Computed values

Compound  Space group  System  observed  Functional  Result
MnSb₂Se₄  R-3m  -  -  r2SCAN+rVV10  volume per atom 25.2 Å^3/atom
PdSb₃V₃  P2₁/c  -  -  r2SCAN+rVV10  volume per atom 19.3 Å^3/atom
Mn₃O₅Y  R3m  -  -  DFT (r2SCAN)  site magnetic moment (max.) 3.93 Bohr magnetons; volume magnetization μ0M 0.00 T
Cr₂Mg₂S₅  C2/m  -  -  r2SCAN+rVV10  volume per atom 18.2 Å^3/atom
CoCuGa2  Fm-3m  (111) surface  -  DFT (r2SCAN)  work function φ 4.45 eV
(100) spinel magnesium scandium selenide surface  -  -  -  DFT (r2SCAN)  surface energy 0.54 J/m²
Al₂K₂₄P₆Sb₆Si₂Te  P-3  -  -  DFT (r2SCAN)  calculated bandgap energy 0.61 eV
Ni₂Pd  P-3m1  -  -  r2SCAN+rVV10  volume per atom 12.1 Å^3/atom
F₇GaPd  P2₁/c  -  -  r2SCAN+rVV10  density 4.91 g/cc; formation energy ΔEcp relative to the most competing phases 26 meV/atom; E_coh 3.58 eV per atom
Al₂BaGe  Pnma  -  -  DFT (r2SCAN)  formation energy from the elements -0.46 eV per atom
B₈Os₇ReTh₂  P1  -  -  DFT (r2SCAN)  volume per atom 12.9 Å^3/atom
SrCa2In2N4  Pnnm  -  -  DFT (r2SCAN)  formation energy from the elements -0.59 eV per atom
CrIS  Pmmn  -  -  r2SCAN+rVV10  calculated bandgap energy 0.73 eV
Cu₃GaO₆  P2₁/c  -  -  DFT (r2SCAN)  density 6.26 g/cc; formation energy ΔEcp relative to the most competing phases 60 meV/atom; E_coh 4.09 eV per atom
FeO₃Sc  Cm  -  FeO3Sc (R3c): ordered moment 3.71 μB (for Fe, roughly, at 5 K)  DFT (r2SCAN)  site magnetic moment (max.) 3.67 Bohr magnetons; volume magnetization μ0M 0.00 T; energy advantage of parallel spin alignment over the best alternative arrangement -153 meV per magnetic atom
CLaTh  P3m1  -  -  r2SCAN+rVV10  volume per atom 25.8 Å^3/atom